Calculated properties

[revPBE] PtPdSi₂ [Pmc2₁], (1 1 0) face, 9.2 Å thick film (remark: doubtful: it includes the strain energy of another functional's geometry): surface energy per unit area = 1.04 J m-2
[DFT (PBE)] Hf₃SnO₈ [I4̄2m]: formation energy = -2.93 eV per atom
[DFT (PBEsol)] Mg₂SnSiN₄ [Pc]: V/N = 12.2 Å³/atom
[DFT (PBE)] CoCuSn2 [P-3m1], (10-10) surface, 13.8 Å film: D(E) averaged from about 0.2 eV below to about 0.2 eV above E_F = 0.686 states/eV per atom
[revPBE] pyrite-type PdSe₂, V_Pd× center, Pd-rich limit, 24-atom supercell (remark: doubtful: it includes the strain energy of another functional's geometry): E_f = 0.57 eV
[DFT (PBEsol)] alpha-AlF₃ [R3̄c], Alᵢ× center, supercell size: 32 atoms: largest atomic shift in the host crystal = 0.284 angstrom
[HSE06@PBE] ordered Mg₀.₅Cd₀.₅S [R3̄m], (112̄0) face, 3.8 Å thick film: electron affinity (EA) = 3.79 eV
[r2SCAN meta-GGA] GaAl₂PAs₂ [P3m1]: theoretical maximum bandgap in the neighbourhood of the Fermi energy = 1.595 eV, theoretical HOMO-LUMO gap = 1.595 eV
[DFT (PBE)] B2 NiAl [Pm-3m], (110) surface, 10.2 Å film: surface energy per unit area = 1.59 J m-2
[DFT (PBEsol)] Mn₂CoPd [P4/mmm], (1 1 0) face, 4.1 Å thick film: work function = 4.74 eV
[DFT (PBE)] ScInN2 [R-3m], C substituting for N, 1 in 14 (remark: doubtful: it includes the strain energy of another functional's geometry): substitution energy = 3.37 eV
[MACE-MPA-0 (machine-learned potential)] θ-Al2O3 [C2/m], neutral O vacancy (site 3 of 3), 30-atom cell, O-rich: E_f = 7.89 eV
[r2SCAN+D4] InSbSeTe₂, free-standing 2D crystal: theoretical band-gap energy = 0.72 eV
[rev-vdW-DF2] ZrSnSe₄ [P2/m], free-standing 2D crystal, layer count 2 (remark: doubtful: the average over energy may be far from the value at the Fermi level itself, and can even change the other way): D(E) averaged from about 0.2 eV below to about 0.2 eV above E_F = 0.236 states/eV per atom
[r2SCAN meta-GGA] PbSb₂O₆ [P3̄1m], W_Sb center, 1 of 12 replaced: theoretical maximum bandgap in the neighbourhood of the Fermi energy = 1.911 eV, theoretical HOMO-LUMO gap = 0.481 eV; vs experiment: PbSb2O6 (P-31m): optical gap = 3.54 eV (taking the edge as indirect, at an unstated temperature, by diffuse reflectance, on a powder)
[rev-vdW-DF2] CuSnO₂ [P4mm], free-standing 2D crystal, 1L: formation energy = -0.90 eV per atom
[DFT (PBEsol)] ordered Si₀.₅Ge₀.₅O₂ [Cmmm]: bulk modulus = 262 GPa
[DFT (PBE)] monoclinic CoGe [C2/m], (100) surface, 5.7 Å film (remark: doubtful: it includes the strain energy of another functional's geometry): surface energy per unit area = 1.67 J m-2
[DFT-LDA] AgCuS [Cmcm], (1 0 0) face, 3.9 Å thick film (remark: doubtful: it includes the strain energy of another functional's geometry): surface energy per unit area = 0.65 J m-2
[r2SCAN meta-GGA] AlIn₂Ga₅As₈ [Cm]: crystal density = 5.183 g/cc, average nearest-neighbour interatomic distance = 2.471 angstrom, lattice parameter along the a axis = 13.55 angstrom, b = 4.083 angstrom, c-axis length = 14.17 angstrom, interaxial angle β in the conventional cell = 99.98 °
[optB86b-vdW] B1 RbH, (1 1 0) face, 16.8 Å thick film: electron affinity (EA) = 1.40 eV
[DFT (PBEsol)] NbAs [I4₁md], Mo_Nb center, 5.56% Mo doping: lattice parameter along the a axis = 3.434 angstrom, c-axis length = 11.57 angstrom, average bond length at the dopant site (6 nearest neighbors) = 2.580 angstrom, per-atom volume change ΔV/V_0 = -0.434 %
[DFT (PBE)] Cs₂SnI₆ double perovskite, (1 1 1) face, 13.9 Å thick film: theoretical minimum direct band gap = 0.489 eV
[r2SCAN+D3(BJ)] RbK3Se2Br6Cl6 [R3m] (remark: doubtful): hole effective mass m_h* harmonically averaged over directions = 1.411 m0
[PET-MAD-S 1.6 (machine-learned potential)] K₅Sr₂Sb₃ [I4/mmm]: formation energy = -0.81 eV per atom
[rSCAN] hcp Rh, (0001) face, 6.5 Å thick film: work function = 5.33 eV; vs experiment: Rh (phase not stated): work function = 4.8 eV (Richardson constant also fitted, thermionic emission)
[DFT (PBEsol)] Ta₂Nb₄CN₂ [C2], Pb_Nb center (site 1 of 2), 8.33% Pb doping: D(E) averaged from about 0.4 eV below to about 0.4 eV above E_F = 0.427 states/eV per atom
[PBE+D3(BJ)] InSbSe₃ [R3m], free-standing 2D crystal, 1L: average nearest-neighbour interatomic distance = 2.766 angstrom, thickness between the outermost atoms = 6.592 angstrom, lattice parameter along the a axis = 3.991 angstrom
[DFT (PBEsol)] Ti₄PdPt₃Sn₂Si₂ [Cmm2]: formation energy = -0.83 eV per atom
[DFT (PBE)] WMo₂AlN₄ [Cm]: D(E) averaged from about 0.2 eV below to about 0.2 eV above E_F = 0.382 states/eV per atom
[DFT (PBE)] HfZrSi₂O₈ [I4̄]: theoretical band-gap energy = 4.29 eV
[PBE+D3(BJ)] bulk Janus 3R-MoSSe, free-standing 2D crystal, layer count 3 (remark: doubtful): electron effective mass m* = 0.56 m0